Computed values

Pt2AlO4 (Fd-3m), on the lattice of Ni2AlO4 | HSE06 | calculated Eg: 0.00 eV
HfSiS (P4/nmm) | PBE | frequency of the lowest Γ-point optical mode (negative values denote imaginary frequencies): 94.91 cm-1
Bi2Br3I3, 2D form, +4.8% in-plane uniaxial strain perpendicular to the shortest lattice vector | PBE | a-axis lattice constant: 7.459 Å | unit-cell edge length b: 13.82 Å | mean nearest-neighbour (NN) spacing: 2.974 Å | thickness between the outermost atoms: 3.723 Å | minimum distance from Br to its nearest neighbors: 2.893 Å | longest Br–neighbour distance in the first coordination sphere: 2.952 Å
V3Mn intermetallic (Cmmm, No. 65), under uniaxial strain of +2.4% in the [001] direction | PBE | longest Mn–neighbour distance in the first coordination sphere: 2.909 Å | ⟨ε⊥⟩: -0.824 %
LaYTi2O6 (P4/mmm) | MACE-MPA-0 (machine-learned potential) | GH: 77.51 GPa | Young's modulus (Voigt–Reuss–Hill average): 207.1 GPa | single-crystal elastic constant C11: 354.2 GPa | single-crystal elastic constant C12: 144.1 GPa | single-crystal elastic constant C13: 133.0 GPa | single-crystal elastic constant C33: 362.0 GPa
rubidium yttrium cadmium nitride (RbYCdN2) (P222, No. 16) | PBEsol | a-axis lattice constant: 5.895 Å | unit-cell edge length b: 6.120 Å | c: 6.681 Å | density ρ: 4.338 g/cm^3 | mean nearest-neighbour (NN) spacing: 2.473 Å | minimum distance from Cd to its nearest neighbors: 2.370 Å
Hf2GeSiS2 (P-4m2, No. 115) | PBEsol | atomic volume: 16.5 A^3/atom
rock-salt RbBr | r²SCAN (remark: without LO-TO splitting) | highest optical phonon frequency at Γ: 88 cm-1; vs experiment: RbBr (Fm-3m): highest zone-centre phonon 88 cm⁻¹ (film, far-infrared transmission)
BaTi2SnS6 (P4/mmm), at 2 GPa | PET-OMat-S (machine-learned potential) | atomic volume: 21.5 A^3/atom
Fe4CdB4Pb (Cmmm, No. 65) | PBEsol (remark: doubtful: it includes the strain energy of another functional's geometry) | enthalpy of formation: -0.04 eV/atom
Sn2BiTaO6 (I4/m) | LAK | average electron effective mass: 0.39 m_e
LaFe3Si2 (P6/mmm) | SevenNet-l3i5 (machine-learned potential) | frequency of the lowest Γ-point optical mode (negative values denote imaginary frequencies): 61.03 cm-1